Computed values

Q: What does r2SCAN+rVV10 give for a random alloy of Ga0.756In0.244Sb [F-43m]?
A: The ΔH$_f$ is -0.20 eV per atom.

Q: What does DFT-r2SCAN give for a disordered solid solution of Cr$_{0.125}$Mg$_{0.875}$O [Fm-3m]?
A: The ΔH$_f$ is -2.79 eV per atom.

Task: estimate the DFT-r2SCAN result for a disordered solid solution of La$_{0.25}$Sr$_{0.75}$Al$_4$ [I4/mmm].
Answer: ΔH$_f$ -0.29 eV per atom

Q: What does DFT-r2SCAN give for a disordered solid solution of Sc$_{1.25}$Ti$_{3.75}$Si$_3$ [P6$_3$/mcm]?
A: The ΔH$_f$ is -0.76 eV per atom.

Q: What does r2SCAN+rVV10 give for a disordered solid solution of Mn$_{0.5}$Mg$_{0.5}$Se [F-43m]?
A: The ΔH$_f$ is -1.17 eV per atom.

Q: What does DFT-r2SCAN give for a disordered solid solution of CuBSe$_{0.5}$S$_{1.5}$ [I-42d]?
A: The ΔH$_f$ is -0.37 eV per atom.

Q: What does r2SCAN+U give for a disordered solid solution of Ti$_{0.25}$V$_{0.75}$O$_2$ [Pnma]?
A: The ΔH$_f$ is -2.61 eV per atom.

Q: What does r2SCAN+rVV10 give for monoclinic ytterbium tin bromide YbSnBr$_4$ [P2/m]?
A: The ΔH$_f$ is -1.49 eV per atom.

Task: estimate the DFT-r2SCAN result for a disordered solid solution of Ce$_{0.5}$Ca$_{0.5}$Rh$_2$ [Fd-3m].
Answer: ΔH$_f$ -0.61 eV per atom

Q: What does r2SCAN+rVV10 give for Ba6Rh2Cu [C2/m]?
A: The ΔH$_f$ is -0.11 eV per atom.

Q: What does r2SCAN+rVV10 give for PbLa2I8 [C2/m]?
A: The ΔH$_f$ is -1.46 eV per atom.

Q: What does r2SCAN+rVV10 give for trigonal magnesium cadmium telluride MgCdTe$_2$ [P3m1]?
A: The ΔH$_f$ is -0.77 eV per atom.

Task: estimate the r2SCAN+rVV10 result for orthorhombic SiSe2 [Ibam].
Answer: ΔH$_f$ -0.49 eV per atom
Experimentally, it has a formation enthalpy of -180 kJ/mol (298 K, thermochemical tables).

Q: What does r2SCAN+U+rVV10 give for CrO(PO4) [P4/n]?
A: The ΔH$_f$ is -2.07 eV per atom.

Task: estimate the DFT-r2SCAN result for a disordered solid solution of Cr$_{0.75}$Sc$_{0.25}$N [Fm-3m].
Answer: ΔH$_f$ -1.17 eV per atom

Q: What does r2SCAN+rVV10 give for triclinic rubidium plutonium iodide Rb$_2$PuI$_6$ [P-1]?
A: The ΔH$_f$ is -1.42 eV per atom.

Task: estimate the DFT-r2SCAN result for a disordered solid solution of AlRhO$_3$ [R-3c].
Answer: ΔH$_f$ -2.04 eV per atom

Q: What does DFT-r2SCAN give for tetragonal Si$_3$C [P-4m2]?
A: The ΔH$_f$ is 0.26 eV per atom.

Q: What does DFT-r2SCAN give for a disordered solid solution of Zr$_{0.5}$Hf$_{0.5}$B$_2$ [P6/mmm]?
A: The ΔH$_f$ is -1.06 eV per atom.

Task: estimate the r2SCAN+rVV10 result for monoclinic MgMoO$_4$ (magnesium molybdate) [C2/c].
Answer: ΔH$_f$ -2.48 eV per atom
As measured, MgMoO4 (C2/m) has a formation enthalpy of -1401.2 kJ/mol (298 K).

Q: What does r2SCAN+rVV10 give for 1T-tantalum diselenide?
A: The ΔH$_f$ is -0.91 eV per atom.

Q: What does DFT-r2SCAN give for hexagonal ruthenium boride Ru$_2$B$_3$ [P6$_3$/mmc]?
A: The ΔH$_f$ is -0.36 eV per atom.

Task: estimate the DFT-r2SCAN result for monoclinic TeOF$_2$ [P2$_1$].
Answer: ΔH$_f$ -1.82 eV per atom

Q: What does r2SCAN+U give for rhombohedral Sr$_6$YFe(BO$_3$)$_6$ [R-3]?
A: The ΔH$_f$ is -3.10 eV per atom.